First-principles data

V2MnBr6 [C2/m], neutral Br vacancy (next to 3 V), 27-atom cell | HSE06 (remark: not the ground state) | theoretical widest gap near the Fermi level: 2.115 eV | theoretical gap between filled and empty levels: 2.115 eV | net spin moment of the cell: 34 μB | largest spin moment on one atom: 4.669 μB
MgScInS4 [Imma], Te_S (next to 1 In, 1 Mg and 2 Sc), 1/16 substitution | DD-RSH-CAM | theoretical widest gap near the Fermi level: 1.640 eV | theoretical gap between filled and empty levels: 1.640 eV
AgBC4N4 [P-43m], Al_B, 1/4 substitution | HSE06 | theoretical widest gap near the Fermi level: 5.633 eV | theoretical gap between filled and empty levels: 5.633 eV
PbGe4O9 [C2], In_Ge (site 3 of 3), 1/8 substitution | DD-RSH-CAM | theoretical widest gap near the Fermi level: 4.030 eV | theoretical gap between filled and empty levels: 1.478 eV | net spin moment of the cell: 1 μB | largest spin moment on one atom: 0.197 μB
Ba3As2O8 [R-3m], S_O (2-fold site), 1/16 substitution | PBE0-1/3 | theoretical widest gap near the Fermi level: 6.652 eV | theoretical gap between filled and empty levels: 6.652 eV
pyrite-type GeN2, C_Ge, 1/16 substitution | MS0 | theoretical widest gap near the Fermi level: 1.486 eV | theoretical gap between filled and empty levels: 0.902 eV
K2NiF4-type Rb2NiF4 | DD-RSH-CAM (remark: doubtful) | theoretical widest gap near the Fermi level: 10.43 eV
Cd2GeAs4 [Pnma], Li_As (4-fold site), 1/16 substitution | HSE06 (remark: doubtful) | theoretical widest gap near the Fermi level: 0.774 eV | theoretical gap between filled and empty levels: 0.774 eV
beta-AgGaO2, P_O (3-fold site), 1/16 substitution | HISS | theoretical widest gap near the Fermi level: 1.494 eV | theoretical gap between filled and empty levels: 1.494 eV | net spin moment of the cell: 1 μB | largest spin moment on one atom: 0.348 μB [lab value: undoped AgGaO2 (β, Pna21): band gap = 2.1 eV]
SrY2O4 [Fd-3m], Ca substituting for Y, 1 in 8 | LDA (remark: doubtful: the moment doesn't fit the electron count, so bands are partly filled on this k-mesh) | theoretical widest gap near the Fermi level: 3.625 eV | theoretical gap between filled and empty levels: 0.000 eV [lab value: undoped SrY2O4 (Pnma): band gap = 6.1 eV (vacuum-ultraviolet reflectance)]
SrBeSbH [P3m1] | HSEsol | theoretical widest gap near the Fermi level: 1.963 eV | theoretical gap between filled and empty levels: 1.963 eV
AgZnPS4 [I-4], Si_P, 1/5 substitution | HSE06 | theoretical widest gap near the Fermi level: 3.579 eV | theoretical gap between filled and empty levels: 0.000 eV [lab value: undoped AgZnPS4 (phase not stated): band gap = 2.76 eV]